Simulation summary

* CeCoGeH, (100) thin film, with a thickness of about 10 Å: PBEsol near-Fermi-level density of states (DOS, window half-width ≈ 0.2 eV) 2.011 states/eV per atom
* Y$_{5}$Ir$_{3}$ [Cc]: HSE12 near-Fermi-level density of states (DOS, window half-width ≈ 0.4 eV) 0.503 states/eV per atom
* Ti4NbRu5 [P4/mmm], (110) surface, 6.5 Å film: PBEsol near-Fermi-level density of states (DOS, window half-width ≈ 0.2 eV) 0.793 states/eV per atom
* SnBi$_{2}$PbO$_{6}$ [R3]: PBEsol atomic volume 16 Å^3/atom
* (10-10)-oriented W$_{3}$Mo$_{3}$Al$_{2}$ surface [R32], 10.1 Å thick film: EAM (force field) surface energy per unit area 1.9 J/m^2
* rubidium hexachlorotellurate [I4/m], indium-for-tellurium substitution, sublattice concentration 1/4: DD-RSH-CAM (remark: doubtful: the k-mesh, or the interpolation on it, may be too coarse) theoretical widest DOS gap near the Fermi level E$_{F}$ 3.113 eV; vs observed: undoped Rb2TeCl6 (Fm-3m): optical gap = 2.38 eV (300 K, diffuse reflectance)
* (11-20)-oriented Mn$_{4}$AlSnC$_{2}$ surface [P-6m2], 4.4 Å thick film: PBEsol (remark: not the ground state) electron work function 4.3 eV
* Pb$_{2}$CdSe$_{2}$Te [P-3m1], neutral tellurium antisite on the lead site, pure-element reservoirs, 24-atom supercell: vdW-DF-cx (remark: doubtful: it includes the strain energy of another functional's geometry) ΔE$_{f}$ 1.6 eV
* AuI [C2/m], sheet, 4 layers: sX-LDA ionization potential (IP) 6.0 eV
* (010)-oriented MgHg$_{2}$Te$_{3}$ surface [Cc], 20.6 Å thick film: PBEsol surface energy per unit area 0.3 J/m^2
* Pb4Hf3TiO12 [Pm]: SevenNet-l3i5 (machine-learned potential) B$_{0}$ 121 GPa
* CaV4O10 [Pm], Hf substituting for V (site 2 of 4), 1 in 8: HISS total spin moment per cell 1 μ_B, max. atomic spin moment m$_{s}$ 0.781 μ_B
* half-Heusler MnPtSn [F-43m]: PBEsol theoretical band gap 0.0 eV
* NiVO$_{4}$ [Imma], tin-for-vanadium substitution, sublattice concentration 1/6: M08-HX (remark: doubtful: the moment doesn't fit the electron count, so bands are partly filled on this k-mesh) theoretical widest DOS gap near the Fermi level E$_{F}$ 0.405 eV, theoretical energy separation between the highest filled and lowest empty states 0.000 eV, total spin moment per cell 2 μ_B, max. atomic spin moment m$_{s}$ 1.176 μ_B
* Ca$_{2}$Cu$_{4}$AlGe$_{3}$ [C222], gold-for-copper substitution (site 3 of 3), sublattice concentration 1/12: HSE06 near-Fermi-level density of states (DOS, window half-width ≈ 0.4 eV) 0.324 states/eV per atom
* TeSO4 [Ima2]: PBEsol electron effective mass m* 0.58 m_e
* (101)-oriented TaRu$_{5}$Si$_{4}$ surface [P4/mmm], 8.6 Å thick film: HSE06 theoretical band gap 0.0 eV
* YScSn [P4/nmm], neutral scandium antisite on the tin site, pure-element reservoirs, 24-atom supercell: BLYP (remark: doubtful: it includes the strain energy of another functional's geometry) ΔE$_{f}$ 2.8 eV
* Zn$_{2}$Cr$_{3}$AlSe$_{8}$ [R-3m]: HSE06 theoretical band gap 1.4 eV
* Pb$_{2}$CdSnTe$_{4}$ [P4mm], chlorine-for-tellurium substitution (next to 1 Cd, 1 Pb and 4 Sn), sublattice concentration 1/16: LDA near-Fermi-level density of states (DOS, window half-width ≈ 0.4 eV) 0.135 states/eV per atom
* Hf$_{2}$Ta$_{3}$Nb$_{2}$C$_{7}$ [R-3m], silicon-for-carbon substitution (next to 3 Nb and 3 Ta), 4.76% Si doping: HLE17 near-Fermi-level density of states (DOS, window half-width ≈ 0.4 eV) 0.342 states/eV per atom
* BaAg$_{2}$InSe$_{4}$ [I-42m], neutral barium vacancy, pure-element reservoirs, 32-atom supercell: PET-OMAD-S (machine-learned potential) ΔE$_{f}$ 5.9 eV
* ScCu4P2 [P42/mnm], neutral Cu vacancy, 28-atom cell, from the pure elements: HSE06 (remark: doubtful: it includes the strain energy of another functional's geometry) ΔE$_{f}$ 0.3 eV
* FeB4 [P63/mmc], (10-10) surface, 7.4 Å film: PBEsol near-Fermi-level density of states (DOS, window half-width ≈ 0.2 eV) 0.311 states/eV per atom, spin polarization ratio near the Fermi energy 0.77 %, max. atomic spin moment m$_{s}$ 1.100 μ_B
* CdZn$_{2}$S$_{2}$Te [P3m1]: PBEsol C$_{33}$ 108.8 GPa, C$_{44}$ 20.38 GPa, Poisson's ratio from the Hill-averaged bulk and shear moduli 0.327, speed of sound (longitudinal, polycrystalline) 4.271 km/s, aggregate shear-wave velocity V$_{S}$ 2.168 km/s, Debye temperature derived from elastic moduli 251.2 K
* W$_{3}$Ga [Pm-3n]: PBEsol near-Fermi-level density of states (DOS, window half-width ≈ 0.4 eV) 0.389 states/eV per atom
* TaNb2N3 [P-3m1], Zr substituting for Nb (site 1 of 2), 1 in 16: PET-OMat-S (machine-learned potential) substitution energy E$_{sub}$ -1.4 eV
* wurtzite MgSe [P63mc], Ge substituting for Se, 1 in 24: r2SCAN+rVV10 (remark: doubtful: it includes the strain energy of another functional's geometry) substitution energy E$_{sub}$ 5.3 eV
* MgSiPAs, (010) thin film, ~8 Å thick ({110} of the parent tetragonal lattice), outermost As replaced by Bi: HSE06 theoretical band gap 1.4 eV
* (11-20)-oriented HfNb$_{2}$VN$_{4}$ surface [P3m1], 5.9 Å thick film: HSE06 electron work function 3.7 eV
* MgCd5HgTe7 [P1], neutral Hg-on-Cd antisite (site 2 of 5), 28-atom cell: optB88-vdW theoretical widest DOS gap near the Fermi level E$_{F}$ 0.403 eV, theoretical energy separation between the highest filled and lowest empty states 0.403 eV
* Y3Au2Ge4 [C2/m], (010) surface, 6.6 Å film: LDA near-Fermi-level density of states (DOS, window half-width ≈ 0.2 eV) 0.633 states/eV per atom